How well do first-principles methods describe KTiO(AsO4) (Pna21)?

Volume. Calculations give 14 Å³/atom with LDA, 14.3 Å³/atom with r²SCAN0, 15.76 Å³/atom with RPBE, 14.56 Å³/atom with PBEsol, 15.61 Å³/atom with BLYP, 15.02 Å³/atom with B3LYP, 14.69 Å³/atom with revPBE+D3, 14.23 Å³/atom with HSEsol, 14.58 Å³/atom with r²SCAN, 14.46 Å³/atom with r²SCANh, 14.13 Å³/atom with HSE06+D3, 14.62 Å³/atom with HSE06, 15.14 Å³/atom with PBE and 14.61 Å³/atom with PBE0. Measurements give 14.57 Å³/atom (diffraction), 14.43 Å³/atom (293 K, diffraction) and 14.56 Å³/atom (diffraction).

Static dielectric constant. Calculations give 18.3 with HSE06+D3, 19 with r²SCAN+rVV10, 18.2 with revPBE, 22 with PBE+D3, 28 with revPBE+D3, 20.2 with LDA, 15.7 with PBE0, 17 with r²SCANh, 19.2 with PBE, 20.7 with PBEsol, 15.9 with HSE06, 18.4 with r²SCAN, 18.9 with r²SCAN+D3 and 19 with r²SCAN+D4. Measurements give 18.

Band gap. Calculations give 3.16 eV with PBE+D3, 3.61 eV with r²SCAN+D3, 3.21 eV with PBEsol, 5.03 eV with HSE06, 3.62 eV with r²SCAN+D4, 3.14 eV with revPBE+D3, 3.24 eV with LDA, 3.12 eV with BLYP, 5.80 eV with PBE0, 6.09 eV with r²SCAN0, 3.19 eV with revPBE, 3.20 eV with PBE, 5.25 eV with B3LYP and 3.62 eV with r²SCAN. Experiment gives 3.15 eV (optical gap, along c, polarized transmission).